First-principles data

Within DFT-r2SCAN, ZrIr5AuAl3 [#123] is found to have a mean atomic volume of 14.6 Å³ per atom. Within DFT-r2SCAN, ZrIn3 [#139] is found to have a mean atomic volume of 22.4 Å³ per atom. Within DFT-r2SCAN, MgO [#225] is found to have a mean atomic volume of 9.2 Å³ per atom. As measured, MgO (Fm-3m) has a volume of 9.34 Å³/atom (296 K, diffraction). BaNiTeO6 [#149] was studied in r2SCAN+rVV10, where its mean atomic volume equals 14.2 Å³ per atom. Within r2SCAN+rVV10, antiperovskite La3PbC is found to have a mean atomic volume of 28.4 Å³ per atom. ThAu2Bi [#225] was studied in DFT-PBE, where its mean atomic volume equals 24.6 Å³ per atom. LaRu4B4 [#86] was studied in DFT-PBE, where its mean atomic volume equals 12.8 Å³ per atom. In the lab, LaRu4B4 (P42/n) shows a volume of 12.68 Å³/atom (diffraction). Re47Sb [P-62m] (no spin) was studied in DFT-r2SCAN, where its mean atomic volume equals 14.8 Å³ per atom. Within DFT-r2SCAN, TaW6Mo2As [P4/nmm] is found to have a mean atomic volume of 16.1 Å³ per atom. Within BEEF-vdW, ScCu2Si2 [#139] is found to have a mean atomic volume of 14.8 Å³ per atom. Within DFT-r2SCAN, Nd3Lu4Mg13 [#99] is found to have a mean atomic volume of 25.7 Å³ per atom. Within DFT-r2SCAN, Ta3Ge4Si2 [#21] is found to have a mean atomic volume of 15.5 Å³ per atom. Within DFT-r2SCAN, Mn16Al26Pb5 [#123] is found to have a mean atomic volume of 16.2 Å³ per atom. Within DFT-r2SCAN, otavite (CdCO3) [R-3c] is found to have a mean atomic volume of 11.5 Å³ per atom. Experimentally, CdCO3 (R-3c) has a volume of 11.39 Å³/atom (diffraction). Within DFT-PBE, NaCl-type ZnS is found to have a mean atomic volume of 16.6 Å³ per atom. In the lab, ZnS (16-layer polytype, P63mc) shows a volume of 19.78 Å³/atom (diffraction). pyrite-type NiSe2 was studied in r2SCAN+rVV10, where its mean atomic volume equals 17.9 Å³ per atom. Measurements on it find a volume of 17.65 Å³/atom (diffraction). Within DFT-r2SCAN, Bi2Si3O9 [P63/m] is found to have a mean atomic volume of 13.8 Å³ per atom. Within DFT-r2SCAN, Ni6InPo2 [#107] is found to have a mean atomic volume of 16.0 Å³ per atom. LiYS2 [R-3m] was studied in r2SCAN+rVV10, where its mean atomic volume equals 20.1 Å³ per atom. Sr3PO4N [#12] was studied in DFT-r2SCAN, where its mean atomic volume equals 14.3 Å³ per atom. K3ScBr6 [#146] was studied in r2SCAN+rVV10, where its mean atomic volume equals 34.7 Å³ per atom. Within r2SCAN+rVV10, Sr11Te9Cl4 [#166] is found to have a mean atomic volume of 34.9 Å³ per atom. ottemannite Sn2S3 was studied in r2SCAN+rVV10, where its mean atomic volume equals 23.8 Å³ per atom. When Sn2S3 (Pnma) is measured, the volume is 23.34 Å³/atom (diffraction). Within r2SCAN+rVV10, K3Ag3As2 [#166] is found to have a mean atomic volume of 26.9 Å³ per atom. Measurements on it find a volume of 27.64 Å³/atom (diffraction). Within r2SCAN+rVV10, RaWOS3 [P1] is found to have a mean atomic volume of 26.4 Å³ per atom. Ag2CdCl4 [#227] was studied in r2SCAN+rVV10, where its mean atomic volume equals 24.4 Å³ per atom. B19 WIr [#51] was studied in DFT-PBE, where its mean atomic volume equals 15.2 Å³ per atom. Experimentally, it has a volume of 14.78 Å³/atom (diffraction). VO(PO4) [#85] was studied in r2SCAN+rVV10, where its mean atomic volume equals 11.3 Å³ per atom. As measured, VO(PO4) (Pnma) has a volume of 11.87 Å³/atom (diffraction). Within DFT-r2SCAN, RbBr2F [#129] is found to have a mean atomic volume of 30.2 Å³ per atom. ReOs3B4 [P-6m2] was studied in DFT-PBEsol, where its mean atomic volume equals 10.3 Å³ per atom. Cs4Li3F7 [C2] was studied in DFT-r2SCAN, where its mean atomic volume equals 20.2 Å³ per atom. chalcopyrite CdGeAs2 was studied in HSE06+D3, where its mean atomic volume equals 24.2 Å³ per atom.